Simulation summary

1. Sn2S3Te (P-3m1): r2SCAN+D3(BJ) calculated band gap 0.72 eV
2. orthorhombic InGa$_4$Sb$_5$ (Imm2, No. 44): LC-ωPBE calculated band gap 4.61 eV
3. orthorhombic Cs$_2$Pd$_2$PtSe$_4$ (Fmmm, No. 69), biaxially strained by -0.75% in the (010) plane: AM05 calculated band gap 1.03 eV
4. tetragonal Ca$_4$S$_3$Se (P4/mmm, No. 123), under 0.5 GPa: PBE0-1/3 calculated band gap 4.50 eV
5. marcasite iron ditelluride (Pnnm, No. 58), under 4.5 GPa: r²SCAN (remark: doubtful: two programs disagree under PBEsol) calculated band gap 0.38 eV [observed: FeTe2 (marcasite, Pnnm) at ambient pressure: band gap 0.92 eV (polycrystal, thermal gap, from data above 600 K)]
6. trigonal ZrTa$_2$Rh$_9$ (P$\bar{3}$m1, No. 164), +2% [11$\bar{2}$0] uniaxial strain, lateral dimensions fixed: DFT-LDA calculated band gap 0.00 eV
7. hexagonal CeCuGe (P6$_3$/mmc, No. 194), biaxially strained by -0.8% in the (0001) plane: HSE calculated band gap 0.00 eV
8. orthorhombic SnGe$_5$ (Imm2, No. 44), biaxially strained by +4.5% in the (010) plane: rSCAN calculated band gap 0.00 eV
9. LiTaIrGa (F-43m), on the lattice of LiTaIrAl: SCAN calculated band gap 1.10 eV
10. tetragonal HfTaAl$_2$ (P4/mmm, No. 123): HSE12 calculated band gap 0.00 eV
11. monoclinic AZTS (Pc, No. 7): HISS calculated band gap 2.44 eV
12. monoclinic Fe$_2$Pt$_3$Ni (C2/m, No. 12): SOGGA11 calculated band gap 0.00 eV
13. tetragonal BeZn$_2$CdS$_4$ (P$\bar{4}$2m, No. 111): evGW0@r2SCAN calculated band gap 3.65 eV
14. γ-H$_4$NBr (P4/nmm, No. 129), +1.5% [100] uniaxial strain, lateral dimensions fixed: HSE06+D3 calculated band gap 5.59 eV
15. tetragonal Zn$_2$PBr (P$\bar{4}$m2, No. 115): DD-RSH-CAM calculated band gap 2.72 eV
16. cubic CaMgIn$_2$ (Fm$\bar{3}$m, No. 225): DFT-LDA calculated band gap 0.00 eV
17. tetragonal BaSrCa$_2$Sb$_2$O (I4mm, No. 107), biaxially strained by -2.4% in the (001) plane: HSE calculated band gap 1.14 eV
18. tetragonal Ba$_3$AlO$_4$F (I4/mcm, No. 140): AK13 calculated band gap 5.12 eV
19. tetragonal CaCdSi$_2$N$_4$ (I$\bar{4}$, No. 82): HSE calculated band gap 3.42 eV
20. tetragonal ScB$_3$N$_4$ (P$\bar{4}$m2, No. 115), lattice parameters set to AlB$_3$N$_4$ values: mBEEF calculated band gap 0.69 eV
21. HfGeO4 (Cmmm), at 10 GPa: HSE calculated band gap 3.59 eV
22. monoclinic Sc$_2$Ti$_2$O$_7$ (C2/m, No. 12): r²SCAN calculated band gap 4.19 eV
23. tetragonal CdSb$_2$ (I4$_1$22, No. 98), biaxially strained by -0.75% in the (110) plane: HSE calculated band gap 0.44 eV
24. hexagonal TaRh$_2$ (P6$_3$/mmc, No. 194): HISS+SOC calculated band gap 0.00 eV
25. tetragonal lead bismuth oxyiodide (I4mm, No. 107): DSH calculated band gap 2.92 eV [observed: PbBiO2I (alloy, I4/mmm): band gap 2.39 eV (optical absorption edge)]
26. NaAlSe2 (C2/c), -1.6% biaxial strain in the (001) plane: DFT-LDA calculated band gap 2.33 eV
27. Sn3Si4C3 (R3m): AM05 calculated band gap 0.00 eV
28. K3F2Br (Immm), +4.5% uniaxial strain along [100]: DD-r2SCANH calculated band gap 8.42 eV
29. trigonal B$_3$P$_2$N (P3m1, No. 156): HSE calculated band gap 1.15 eV
30. tetragonal SrBaSi (P4$_2$/mmc, No. 131): HSE calculated band gap 0.24 eV
31. rhombohedral Lu$_4$S (R$\bar{3}$m, No. 166), lattice parameters set to Sc$_4$S values: optB88-vdW calculated band gap 0.00 eV
32. orthorhombic IrNi$_5$ (Cmmm, No. 65), biaxially strained by -2.25% in the (010) plane: GGA-PBEsol calculated band gap 0.00 eV